compound	symmetry	case	method	remark	result	expt.
tetragonal Ba2YMn3O8 (barium yttrium manganese oxide)	P4/mmm, #123	-	r²SCAN	-	highest spin moment of any atom 3.960 μ_B	-
Ga2AsSb	P-4m2	at 3 GPa	LAK	-	near-Fermi-level density of states (DOS, window half-width ≈ 0.2 eV) 0.347 states/eV per atom	-
orthorhombic Fe-Co-Pt-Ni compound FeCoPtNi	Pmmm, #47	shear strain of +3% between the [010] and [100] directions	SevenNet-l3i5 (machine-learned potential)	-	E_strain 4.011 meV per atom; τ 3.494 GPa	-
monoclinic CoV2Se4 (cobalt vanadium selenide)	C2/m, #12	+2% [100] uniaxial strain	rev-vdW-DF2	-	near-Fermi-level density of states (DOS, window half-width ≈ 0.2 eV) 0.790 states/eV per atom	-
hexagonal Ta5VN6 (tantalum vanadium nitride)	P-6, #174	-	r²SCAN	-	volume 11.1 Å^3/atom	-
trigonal In4P3Sb	P3m1, #156	-	GGA-PBEsol	doubtful: it includes the strain energy of another functional's geometry	E_form -0.13 eV atom⁻¹	-
hexagonal W3MoS8 (tungsten molybdenum sulfide)	P-6m2, #187	-	GW (G₀W₀@PBE)	-	theoretical band-gap energy 1.38 eV	Mo0.25W0.75S2 (alloy, P63/mmc): optical gap 1.9 eV (1 layer, reflectance contrast at room temperature)
rhombohedral ScAlIn2O6 (scandium aluminum indium oxide)	R3, #146	-1.5% [0001] uniaxial strain	PET-OMAD-S (machine-learned potential)	-	volume 11.1 Å^3/atom	-
trigonal IrNi2Si6 (iridium nickel silicide)	P-3m1, #164	-	PET-OMat-S (machine-learned potential)	-	G_Hill 33.48 GPa; polycrystalline Young's modulus (Hill) 93.67 GPa; C11 194.1 GPa; C12 127.0 GPa; C13 131.6 GPa; C33 226.7 GPa	-
rhombohedral In3AlO6 (indium aluminum oxide)	R3, #146	-	GGA-PBE	-	effective mass of electrons 0.19 m_e	-
orthorhombic TiPdSi2 (titanium palladium silicide)	Pmc21, #26	-1.5% biaxial strain parallel to (001)	GGA-PBEsol	-	lattice constant a 3.675 Å; b-axis lattice constant 4.686 Å; unit cell dimension c 6.664 Å; ρ 6.090 g cm⁻³; average distance from each atom to its closest neighbor 2.424 Å; shortest Si–neighbor distance in the first coordination shell 2.418 Å	-
monoclinic TaNb3As2P2	Cm, #8	-1% biaxial strain parallel to (001)	MACE-MPA-0 (machine-learned potential)	-	E_strain 3.610 meV per atom; average in-plane stress (σxx + σyy)/2 (tensile > 0) -3.573 GPa	-